Calculated properties

| crystal | symmetry | theory | volume [Å³ per atom] | experimental value |
|---|---|---|---|---|
| ZrNi$_2$Al$_5$ | I4/mmm, no. 139 | GGA-PBEsol | 14.4 | - |
| TlAsP$_2$S$_6$ | P2$_1$, no. 4 | PET-MAD-S 1.6 (machine-learned potential) | 25.5 | - |
| Pt$_2$Te | P6$_3$/mmc, no. 194 | GGA-PBEsol | 19.2 | - |
| CClN | P4/nmm, no. 129 | r2SCAN+D3(BJ) | 20.4 | CClN (Pmmn): volume = 21.63 Å³/atom (diffraction) |
| titanium | Pm$\bar{3}$n, no. 223 | r2SCAN meta-GGA | 17.8 | Ti (P63/mmc): volume = 17.64 Å³/atom (diffraction) |
| NbTa2W8 | C2/m | r2SCAN meta-GGA | 16.4 | - |
| CdZnPbO4 | P2/m | GGA-PBEsol | 12.8 | - |
| Sc2FeTl4Sn2 | I4/mmm | AM05 | 23.5 | - |